Computed values

Within DFT (PBEsol), Ca2TeF2 (space group #139) is found to have a ΘD (elastic) of 334.3 K.

InGa4P4Sb (space group #160) (sheared by +6.75% between the [11-20] and [1-100] axes) was studied in r2SCAN meta-GGA, where its lowest optical phonon frequency at Γ (imaginary shown as negative) equals 39.05 cm-1.

Within PET-MAD-S 1.6 (machine-learned potential), RaAuTeF (space group P4/nmm) (remark: doubtful: it relaxed to a cell whose proportions differ from the given one's by over 8%) is found to have a V/N of 26.3 Å³/atom.

Within PBE0, Mg4STe3 (space group #8) is found to have a theoretical minimum direct band gap of 3.438 eV.

Within DFT (PBEsol), Ba5SeS3Te (space group #8) is found to have a lowest optical phonon frequency at Γ (imaginary shown as negative) of 52.51 cm-1, a one-third of the trace of the high-frequency dielectric tensor of 5.400 and a zero-frequency electronic refractive index (directional average) of 2.324.

Within r2SCAN meta-GGA, MgMnNi4Au2N2 (space group #139) (ε_biax = -2% in the (100) plane) (remark: not the ground state; without LO-TO splitting) is found to have a maximum zone-center phonon frequency (no LO-TO splitting) of 691 cm-1.

Within r2SCAN+rVV10, MoWF10 (space group #2) is found to have a heat of formation of -2.69 eV/atom.

LiLaNI (space group #160) was studied in r2SCAN meta-GGA (remark: doubtful), where its electron effective mass equals 0.88 m0.

Within r2SCAN+D4, CaThI2Br4 (space group #5) (remark: doubtful) is found to have a hole effective mass mh* harmonically averaged over directions of 2.539 m0.

Within r2SCAN+SOC, Hf2ScN (space group #194) is found to have a N(E) within ~0.2 eV of EF of 0.774 states/eV per atom.

Ru2CO (space group #160) was studied in HSE06 hybrid DFT (remark: doubtful: it includes the strain energy of another functional's geometry), where its heat of formation equals 0.12 eV/atom.

Within HSE06+D3(BJ), SnTe2 (space group #166) is found to have a N(E) within ~0.2 eV of EF of 0.285 states/eV per atom.

SnO2 (space group C2/m) was studied in DFT (PBEsol) (remark: without LO-TO splitting), where its maximum zone-center phonon frequency (no LO-TO splitting) equals 730 cm-1. When SnO2 (rutile (cassiterite), P42/mnm) is measured, the highest zone-centre phonon is 773 cm⁻¹ (Raman).

HfTaPt10 (space group #12) was studied in MS1, where its N(E) within ~0.4 eV of EF equals 0.745 states/eV per atom.

Within BLYP, LiRuF6 (space group #149) (ε_biax = +1% in the (11-20) plane) is found to have a largest atomic spin magnetic moment of 2.057 Bohr magnetons.

Ta3Mo5 (space group #65) was studied in rev-vdW-DF2, where its N(E) within ~0.2 eV of EF equals 0.527 states/eV per atom.